Calculated properties

Formula; Space group; Case; Method; Remark; Result; expt.
β-cristobalite silica; Fd-3m, No. 227; under 1.5 GPa pressure; GW (G₀W₀@PBE); -; calculated lowest direct bandgap 8.483 eV; SiO2 (P42/mnm) at ambient pressure: optical gap 8.75 eV (single crystal, 290 K, optical absorption threshold)
tetragonal CaCoO2; P4/mmm, No. 123; under uniaxial strain of +1.6% in the [100] direction, other dimensions fixed; BLYP+U; doubtful: it includes the strain energy of another functional's geometry; E_strain -9.024 meV per atom; -
L12 NbZn3; Pm-3m; -; WC; -; V/N 14.6 Å^3/atom; volume 15.22 Å³/atom (diffraction)
Bi4SSeTe4; C2/m; -; revPBE+D3(BJ); doubtful: the gap is so narrow that the bands may be crossed or inverted; calculated lowest direct bandgap 0.141 eV; -
cubic strontium titanate; -; -; DFT (PBE); -; "Poisson's ratio (Voigt–Reuss–Hill average) 0.236; polycrystalline longitudinal elastic wave velocity v_l 7.954 km s⁻¹; transverse sound velocity v_t of the polycrystalline aggregate 4.673 km s⁻¹; Θ_D (elastic) 669.9 K"; Poisson's ratio 0.226 (perovskite, cubic, 298 K, Hill average of single-crystal constants, ultrasonic pulse), longitudinal speed of sound 8.029 km/s (perovskite, 298 K, Hill average of single-crystal elastic constants, ultrasonic pulse), transverse speed of sound 4.778 km/s (perovskite, 298 K, Hill average of single-crystal elastic constants, ultrasonic pulse), Debye temperature 689.6 K (perovskite, cubic, 298 K, from elastic constants, Hill average of single-crystal constants, ultrasonic pulse)
Te; Pm-3m; -; SCAN; doubtful: it includes the strain energy of another functional's geometry; ΔE relative to P3121 25.00 meV per atom; -
orthorhombic CsMnAlF6; Imma, No. 74; -; r2SCAN meta-GGA; -; largest local magnetic moment (spin contribution) 4.630 μ_B; -
Ti2NbN3; P-3m1; -1.5% biaxial strain in the (0001) plane; PET-OMat-S (machine-learned potential); -; V/N 9.9 Å^3/atom; -
rock-salt yttrium nitride; Fm-3m, No. 225; -; PBEsol+SOC; doubtful: the gap is so narrow that the bands may be crossed or inverted; calculated lowest direct bandgap 0.464 eV; smallest direct gap 1.45 eV (powder, optical absorption edge)
trigonal ordered SnS1.75Se0.25; P3m1, No. 156; (0001) plane strained biaxially by -1.2%; PBE+D3(BJ); -; "lattice parameter a 3.645 angstrom; lattice parameter c 23.55 angstrom; calculated density 4.770 g/cm^3; average nearest-neighbour interatomic distance 2.585 angstrom; shortest Se–neighbor distance in the first coordination shell 2.675 angstrom; distance from selenium to the furthest atom in its first coordination sphere 2.675 angstrom"; -
PtS; P42/mmc; -; GW (G₀W₀@PBE); -; calculated band gap 1.13 eV; optical gap 0.8 eV (300 K, direct)
zinc-blende gallium arsenide; -; -; r2SCAN meta-GGA; -; "Poisson's ratio (Voigt–Reuss–Hill average) 0.238; H_V (empirical estimate) 6.964 GPa; polycrystalline longitudinal elastic wave velocity v_l 5.038 km s⁻¹; transverse sound velocity v_t of the polycrystalline aggregate 2.954 km s⁻¹; Θ_D (elastic) 344.2 K"; Poisson's ratio 0.29 (sphalerite), Knoop hardness 7.5 GPa, longitudinal speed of sound 5150 m/s, or 5.15 km/s, transverse speed of sound 3.35 km/s (single crystal, 300 K, piezoelectrically active shear mode), Debye temperature 345 K
monoclinic Al6P4SbAs; Pm, No. 6; -; GFN1-xTB (tight binding); without LO-TO splitting; highest optical phonon frequency at Γ 424 cm^-1; -
NaMgF3; Pm-3m; -; PBEsol+D3; -; heat of formation -3.40 eV per atom; NaMgF3 (Pnma): formation enthalpy -1702 kJ/mol (powder, 298 K, precipitation calorimetry)
orthorhombic GeSi2O6; C222, No. 21; -; r2SCAN meta-GGA; doubtful; hole conductivity effective mass (directional harmonic mean) 3.012 mₑ; -
antiperovskite Co3SnC; Pm-3m; -1.2% biaxial strain in the (001) plane; WC; -; net magnetic moment μ 0.28 Bohr magnetons per atom; -
trigonal GaAl2As3; P3m1, No. 156; -; DFT (PBEsol); -; "shear modulus (VRH average) 40.84 GPa; VRH Young's modulus 103.0 GPa"; -
orthorhombic CoAuSi2; Pmn2_1, No. 31; -1.2% uniaxial strain parallel to [100]; DFT (PBE); -; "distance from silicon to the furthest atom in its first coordination sphere 2.712 angstrom; average Poisson strain 0.471 %"; -
orthorhombic NbCoCu; Imma, No. 74; +2.4% uniaxial strain parallel to [001]; PET-OMat-S (machine-learned potential); -; V/N 13.4 Å^3/atom; -
Ga3AlAs4; Pm; -; DFT (PBEsol); -; "lattice parameter a 6.939 angstrom; unit-cell parameter b 4.015 angstrom; lattice parameter c 13.21 angstrom; calculated density 4.836 g/cm^3; average nearest-neighbour interatomic distance 2.459 angstrom; lattice parameter β (conventional cell) 90.00 degrees"; -
thortveitite-type Mg2As2O7; C2/m; -1% uniaxial strain along [100]; WC; -; CBM effective mass 0.39 mₑ; -
monoclinic HfWTi2Si4; Pm, No. 6; (010) plane strained biaxially by +1%; DFT (PBE); -; "density of states within about 0.2 eV of the Fermi energy 0.531 states/eV per atom; E_strain 2.189 meV per atom; average in-plane normal stress (+ tensile, − compressive) 2.368 GPa"; -
trigonal Li2CaMgAsPO8; P3, No. 143; -; MACE-MPA-0 (machine-learned potential); -; heat of formation -2.45 eV per atom; -
wurtzite aluminum phosphide; P6_3mc, No. 186; -; PBE+D3; -; static relative permittivity 10.3; AlP (F-43m): static permittivity 9.8 (compilation)